DFT (r2SCAN) run on fluorite hafnia finished: volume = 10.6 Å^3/atom [experiment: volume 11.15 Å³/atom (diffraction)]
DFT (PBEsol) run on Y2Ru3Ni in R-3m, ε_biax = +3% in the (11-20) plane finished: cell length a = 5.259 Å, lattice parameter c = 13.22 Å, crystal density = 8.763 g/cm³, average nearest-neighbor distance ⟨d_NN⟩ = 2.712 Å, shortest Ni–neighbor distance in the first coordination shell = 2.651 Å, distance from Ni to its farthest first-shell neighbor = 2.689 Å
PBE+D3 run on SiO2 (silica) in P6222 (remark: doubtful: it includes the strain energy of another functional's geometry) finished: total-energy difference E − E_P3221 = 24.17 meV/atom
revPBE run on TiCo in P-6m2 finished: density of states within about 0.2 eV of the Fermi energy = 1.351 states/eV per atom, average band velocity magnitude at E_F = 2.237 10⁵ m/s
BLYP run on W2Nb2Si3Ge in Pmm2 (remark: doubtful: it relaxed to a cell whose proportions differ from the given one's by over 8%) finished: density of states within about 0.2 eV of the Fermi energy = 0.576 states/eV per atom
DFT (LDA) run on B1 aluminum phosphide (remark: doubtful: it includes the strain energy of another functional's geometry) finished: energy difference ΔE with respect to the wurtzite phase = 211.8 meV/atom
r2SCAN+rVV10 run on WMoSe2Te2 in P3m1, ε_biax = +2.25% in the (0001) plane finished: volume = 23.8 Å^3/atom
DFT (PBE) run on ZrTiVSi3 in Amm2 finished: density of states within about 0.2 eV of the Fermi energy = 0.475 states/eV per atom
DFT (r2SCAN) run on Ti3CN2 in Immm, ε_biax = -2.4% in the (010) plane finished: volume = 9.4 Å^3/atom
DFT (PBE) run on CdCO in I212121, ε_biax = +1% in the (001) plane finished: volume = 18.0 Å^3/atom
SevenNet-0 (machine-learned potential) run on In6AlAs7 in I-4m2 finished: elastic tensor component C44 = 20.00 GPa
MACE-MPA-0 (machine-learned potential) run on BaCoF4 in Cmc21, ε_biax = -0.5% in the (001) plane finished: strain energy E_s = 0.172 meV/atom, average in-plane normal stress (+ tensile, − compressive) = -0.344 GPa